DFT results

We ran r2SCANh on MoTe (P213) and found that its calculated min. direct gap is 1.32 eV, its calculated E_g^SOC is 0.79 eV, its theoretical density is 9.32 g/cm^3 and its energy above the convex hull of competing phases is 609 meV/atom.
When perovskite GdGaO₃ is calculated with HSE06 hybrid DFT, the calculated min. direct gap is 5.67 eV.
We ran HSE06+D3 on NaInS2 (R-3m) and found that its calculated min. direct gap is 3.13 eV, its calculated E_g^SOC is 2.88 eV, its theoretical density is 4.23 g/cm^3 and its energy above the convex hull of competing phases is -87 meV/atom. When it is measured, the band gap is 2.3 eV.
We ran r2SCAN meta-GGA on YNb₃O₆ (No. 2) and found that its calculated min. direct gap is 0.21 eV.
When SbPO₄ (No. 11) is calculated with HSE06 hybrid DFT, the calculated min. direct gap is 5.97 eV, the theoretical density is 4.10 g/cm^3 and the energy above the convex hull of competing phases is -73 meV/atom. Experimentally, it has a density of 4.45 g/cm³ (X-ray density).
When Pr₅As₂O₁₀Cl (No. 12) is calculated with HSE06 hybrid DFT (remark: 4f levels left out), the calculated min. direct gap is 4.47 eV and the calculated E_g^SOC is 4.42 eV.
When Mg₂Al₂Te₂S₃ (No. 164) is calculated with HSE06 hybrid DFT, the calculated min. direct gap is 3.65 eV.
We ran HSE06 hybrid DFT on (H₃O)₂(N₂O₅)(NO₃)₂ (No. 5) and found that its calculated min. direct gap is 5.19 eV.
We ran HSE06 hybrid DFT on W₃TeS₅ (No. 36) and found that its calculated min. direct gap is 2.08 eV.
We ran HSE06 hybrid DFT on AlAsI₄Br₂ (No. 2) and found that its calculated min. direct gap is 2.77 eV and its calculated E_g^SOC is 2.60 eV.
When KBaScMoO₆ (No. 216) is calculated with HSEsol, the calculated min. direct gap is 3.11 eV, the theoretical density is 5.36 g/cm^3 and the energy above the convex hull of competing phases is 36 meV/atom.
When InGaSeS2 (P-3m1) is calculated with HSE06+D3, the calculated min. direct gap is 2.07 eV, the calculated E_g^SOC is 2.04 eV, the theoretical density is 4.80 g/cm^3 and the energy above the convex hull of competing phases is 21 meV/atom.
We ran HSE06 hybrid DFT on Li3La3W2O12 (Ia-3d) and found that its calculated min. direct gap is 4.73 eV, its theoretical density is 6.59 g/cm^3 and its energy above the convex hull of competing phases is -20 meV/atom.
We ran HSE06 hybrid DFT on YIn₃O₆ (No. 206) and found that its calculated min. direct gap is 3.32 eV, its calculated E_g^SOC is 3.25 eV, its theoretical density is 6.51 g/cm^3 and its energy above the convex hull of competing phases is 38 meV/atom.
We ran r2SCAN+rVV10 on Na₂Li₄Ti₃Cl₁₈ (No. 148) and found that its calculated min. direct gap is 2.39 eV.
We ran HSE06 hybrid DFT on CdS₂O₆F₂ (No. 147) and found that its calculated min. direct gap is 7.32 eV.
When Tl₄HfS₄ (No. 14) is calculated with HSE06 hybrid DFT, the calculated min. direct gap is 2.88 eV.
We ran HSE06 hybrid DFT on ZrGeTe₄ (No. 36) and found that its calculated min. direct gap is 0.70 eV and its calculated E_g^SOC is 0.47 eV. In the lab, it shows a band gap of 0.5 eV (photoresponse onset).
When YAgTe₂ (No. 113) is calculated with HSE06 hybrid DFT, the calculated min. direct gap is 1.48 eV and the calculated E_g^SOC is 1.39 eV.
We ran HSE06 hybrid DFT on MgSn(BO₃)₂ (No. 148) and found that its calculated min. direct gap is 5.99 eV.
We ran HSE06 hybrid DFT on Rb₂PtI₆ (No. 225) and found that its calculated min. direct gap is 1.21 eV. In the lab, it shows a band gap of 1.33 eV (powder).
We ran HSE06 hybrid DFT on Ca₆PtI₁₀ (No. 2) and found that its calculated min. direct gap is 3.16 eV.
We ran HSE06 hybrid DFT on CrZr₂V₂O₁₂ (No. 60) and found that its calculated min. direct gap is 3.56 eV.
When Hf₆TeO₁₄ (No. 2) is calculated with HSE06 hybrid DFT, the calculated min. direct gap is 4.56 eV.